Q: What does PBEsol give for In4GaAs3Sb2 in Imm2?
A: The electronic DOS in a window of about ±0.2 eV centered on the Fermi energy is 0.541 states/eV per atom.

Task: estimate the r2SCAN result for La2Pd4Pt3 in Fmmm.
Answer: electronic DOS in a window of about ±0.2 eV centered on the Fermi energy 0.412 states/eV per atom

Task: estimate the PBEsol result for CrRh2 in Cm.
Answer: electronic DOS in a window of about ±0.2 eV centered on the Fermi energy 1.068 states/eV per atom

Task: estimate the r2SCAN result for NiRu2Si2Sn in P4/mmm.
Answer: electronic DOS in a window of about ±0.2 eV centered on the Fermi energy 0.365 states/eV per atom, Voigt–Reuss–Hill shear modulus 59.38 GPa, polycrystalline Young's modulus (Hill) 162.1 GPa, elastic constant C11 353.9 GPa, elastic constant C12 130.6 GPa and elastic constant C13 134.9 GPa

Q: What does PBEsol give for Ni2Si in Fm-3m?
A: The electronic DOS in a window of about ±0.2 eV centered on the Fermi energy is 0.695 states/eV per atom and the avg. Fermi velocity vF is 4.412 10⁵ m/s.

Task: estimate the r2SCAN+SOC result for Al4AsN2Sb in Pmm2 ((100) biaxial strain, ε∥ = +2%, ε⊥ = 0).
Answer: electronic DOS in a window of about ±0.2 eV centered on the Fermi energy 0.186 states/eV per atom

Task: estimate the r2SCAN-L result for NiV in P4/nmm.
Answer: electronic DOS in a window of about ±0.2 eV centered on the Fermi energy 0.862 states/eV per atom and avg. Fermi velocity vF 2.650 10⁵ m/s

Task: estimate the HSE06 result for ScTaCoSi2 in C2/m (at 8 GPa).
Answer: electronic DOS in a window of about ±0.2 eV centered on the Fermi energy 0.354 states/eV per atom

Q: What does rVV10 give for Nb2PtS4Se2 in C2/m?
A: The electronic DOS in a window of about ±0.2 eV centered on the Fermi energy is 0.189 states/eV per atom.

Task: estimate the r2SCAN result for MoSSe3Sn in Pm.
Answer: electronic DOS in a window of about ±0.2 eV centered on the Fermi energy 0.328 states/eV per atom

Task: estimate the optB86b-vdW result for CrN5Ti3V in R3m ((0001) plane strained biaxially by +2%).
Answer: electronic DOS in a window of about ±0.2 eV centered on the Fermi energy 0.511 states/eV per atom, spin polarization P close to the Fermi level -2.40 % and maximum local spin moment 2.071 μ_B

Q: What does PBEsol give for CaF6Tc in R-3 ((0001) plane strained biaxially by -2%) (remark: doubtful: the average over energy may be far from the value at the Fermi level itself, and can even change the other way)?
A: The electronic DOS in a window of about ±0.2 eV centered on the Fermi energy is 1.867 states/eV per atom.

Q: What does r2SCAN+SOC give for ordered Ba0.5Sr0.5Cd in R3m (with the lattice vectors of BaSrZn2)?
A: The electronic DOS in a window of about ±0.2 eV centered on the Fermi energy is 1.028 states/eV per atom and the avg. Fermi velocity vF is 2.881 10⁵ m/s.

Q: What does PBEsol give for KS in P63/mmc (starting prototype: wurtzite)?
A: The electronic DOS in a window of about ±0.2 eV centered on the Fermi energy is 3.239 states/eV per atom, the avg. Fermi velocity vF is 0.742 10⁵ m/s and the energy relative to the P-62m phase is 768.0 meV per atom.

Task: estimate the WC result for Cu2S3Sn in P-3m1 (with the lattice vectors of Cd2SnS3).
Answer: electronic DOS in a window of about ±0.2 eV centered on the Fermi energy 0.210 states/eV per atom

Q: What does AM05 give for ordered Ag2Te0.5Se2.5 in I4/m?
A: The electronic DOS in a window of about ±0.2 eV centered on the Fermi energy is 0.503 states/eV per atom.

Q: What does MS0 give for rock-salt InP in Fm-3m?
A: The electronic DOS in a window of about ±0.2 eV centered on the Fermi energy is 0.502 states/eV per atom and the avg. Fermi velocity vF is 7.278 10⁵ m/s.

Q: What does PBEsol+SOC give for BaMn2Pb2 in I4/mmm?
A: The electronic DOS in a window of about ±0.2 eV centered on the Fermi energy is 0.414 states/eV per atom, the maximum local spin moment is 3.649 μ_B and the maximum absolute local orbital moment is 0.077 μ_B.

Q: What does r2SCAN+rVV10 give for Ag2PtY3 in P4/mmm?
A: The electronic DOS in a window of about ±0.2 eV centered on the Fermi energy is 0.701 states/eV per atom.

Q: What does PBEsol give for Cu4Ti3 in I4/mmm ((001) plane strained biaxially by -2.4%)?
A: The electronic DOS in a window of about ±0.2 eV centered on the Fermi energy is 0.522 states/eV per atom, the spin polarization P close to the Fermi level is -1.20 %, the maximum local spin moment is 0.262 μ_B and the ΔE vs. the undeformed cell is 11.27 meV per atom.
In the lab, unstrained Cu4Ti3 (I4/mmm) shows an ordered moment of 0.17 μB (single crystal, for Ti, 5 K, single-crystal neutron diffraction).

Q: What does PBEsol give for Y2Pt4CdGa in P-3m1?
A: The electronic DOS in a window of about ±0.2 eV centered on the Fermi energy is 0.434 states/eV per atom.

Task: estimate the r2SCAN result for CaGe2PdPt in I-4m2.
Answer: electronic DOS in a window of about ±0.2 eV centered on the Fermi energy 0.482 states/eV per atom, Voigt–Reuss–Hill shear modulus 26.02 GPa, polycrystalline Young's modulus (Hill) 71.89 GPa, elastic constant C11 156.7 GPa, elastic constant C12 51.96 GPa and elastic constant C13 84.94 GPa

Q: What does PBEsol give for Al3La2Zn5 in P-4m2 (3 GPa) (remark: doubtful)?
A: The electronic DOS in a window of about ±0.2 eV centered on the Fermi energy is 0.386 states/eV per atom.

Task: estimate the BEEF-vdW result for AgIn2Ni2Pd in Amm2.
Answer: electronic DOS in a window of about ±0.2 eV centered on the Fermi energy 0.470 states/eV per atom

Q: What does AM05 give for CoHfNiSi2 in Cccm ((001) plane strained biaxially by +2.4%)?
A: The electronic DOS in a window of about ±0.2 eV centered on the Fermi energy is 0.625 states/eV per atom.

Task: estimate the rev-vdW-DF2 result for TaNbMoS6 in Cm (remark: doubtful).
Answer: electronic DOS in a window of about ±0.2 eV centered on the Fermi energy 0.337 states/eV per atom

Task: estimate the optPBE-vdW result for AlMo in C2/m.
Answer: electronic DOS in a window of about ±0.2 eV centered on the Fermi energy 0.629 states/eV per atom

Q: What does HSE06 give for AsC2V4Zn in P-6m2 (uniaxially strained by +1.5% along [11-20], zero transverse strain)?
A: The electronic DOS in a window of about ±0.2 eV centered on the Fermi energy is 0.371 states/eV per atom, the ΔE vs. the undeformed cell is 3.090 meV per atom and the longitudinal stress in uniaxial tension (+) or compression (−) is 5.348 GPa.

Q: What does HSE03 give for ZrNi4Sb in F-43m (-1.2% biaxial strain in the (001) plane)?
A: The electronic DOS in a window of about ±0.2 eV centered on the Fermi energy is 0.136 states/eV per atom, the spin polarization P close to the Fermi level is -4.30 % and the maximum local spin moment is 0.458 μ_B.

Task: estimate the PBEsol result for Cu2Pt in P-3m1.
Answer: electronic DOS in a window of about ±0.2 eV centered on the Fermi energy 0.343 states/eV per atom, avg. Fermi velocity vF 8.481 10⁵ m/s, Voigt–Reuss–Hill shear modulus 77.82 GPa, polycrystalline Young's modulus (Hill) 207.5 GPa, elastic constant C11 359.6 GPa and elastic constant C12 147.6 GPa

Task: estimate the PBEsol result for Sr2HfNiO6 in P4/mmm (-2.25% biaxial strain in the (110) plane, other dimensions held) (remark: doubtful: the average over energy may be far from the value at the Fermi level itself, and can even change the other way).
Answer: electronic DOS in a window of about ±0.2 eV centered on the Fermi energy 0.806 states/eV per atom

Task: estimate the PBEsol result for Cu3Ti4 in I4/mmm.
Answer: electronic DOS in a window of about ±0.2 eV centered on the Fermi energy 0.617 states/eV per atom